{"formula": "C14H10", "sg": "P21", "case": "at 1 GPa", "xc": "rVV10", "volume [Å³/atom]": 8.9, "measured": "C14H10 (P21) at ambient pressure: volume = 10.09 Å³/atom (diffraction)"}
{"formula": "Ba4Pt2AuZn", "sg": "#187", "case": "+2.4% biaxial strain in the (11-20) plane", "xc": "PET-OMat-S (machine-learned potential)", "volume [Å³/atom]": 41.7}
{"formula": "β-cristobalite silicon dioxide", "sg": "#227", "case": "+1.5% uniaxial strain along [111]", "xc": "MACE-MPA-0 (machine-learned potential)", "volume [Å³/atom]": 17.4, "measured": "unstrained SiO2 (Fd-3m): volume = 15.04 Å³/atom (diffraction)"}
{"formula": "Ag6Si2O7 (silver pyrosilicate)", "sg": "#13", "case": "+3% uniaxial strain along [010], other dimensions held", "xc": "PET-MAD-S 1.6 (machine-learned potential)", "energy relative to the unstrained cell [meV/atom]": 3.128, "uniaxial stress, positive in tension [GPa]": 2.326}
{"formula": "Al2PAs", "sg": "#160", "xc": "PET-OMAD-S (machine-learned potential)", "volume [Å³/atom]": 21.6}
{"formula": "Mo5Pd", "sg": "#123", "xc": "r²SCAN", "computed band gap [eV]": 0.00}
{"formula": "TiRhCoCu", "sg": "Pmmm", "xc": "BLYP", "density of states within about 0.2 eV of the Fermi level [states/eV per atom]": 0.772, "mean Fermi velocity [10⁵ m/s]": 2.519, "spin polarisation near the Fermi level [%]": -67.43, "largest spin moment on one atom [μB]": 0.668}
{"formula": "δ-titanium dihydride", "sg": "#225", "xc": "DFT-LDA", "remark": "doubtful: the cells may differ in a second way, such as a distortion that only some of them made, so their differences needn't come from the stated change; without LO-TO splitting", "top optical phonon [cm-1]": 1344}
{"formula": "Cs2MnF2Cl4", "sg": "#139", "xc": "GAM", "largest spin moment on one atom [μB]": 3.134, "magnetocrystalline anisotropy (positive for an easy axis) [meV/atom]": -0.015, "magnetocrystalline anisotropy per volume (positive for an easy axis) [MJ/m³]": -0.092, "orbital moment of the most magnetic element [μB]": 0.003}
{"formula": "AuCuIn2Bi4", "sg": "P3m1", "case": "-1% biaxial strain in the (0001) plane", "xc": "r²SCAN", "lattice constant a [Å]": 4.483, "lattice constant c [Å]": 12.55, "density [g/cm³]": 10.08, "mean distance to the nearest neighbour [Å]": 2.926, "shortest distance from In to its first shell of neighbours [Å]": 2.958, "longest distance from In to its first shell of neighbours [Å]": 3.524}
{"formula": "Sr3Ta2TiO9", "sg": "#164", "case": "-2.4% uniaxial strain along [11-20]", "xc": "PBEsol+DMFT", "largest lasting moment of a d shell in the paramagnet [μB]": 0.248, "largest instantaneous moment of a d shell [μB]": 1.341, "mass enhancement of the quasiparticles": 1.212}
{"formula": "Cd2Sn2Se3Te", "sg": "P4mm", "xc": "r²SCAN", "energy of formation [eV/atom]": -0.46}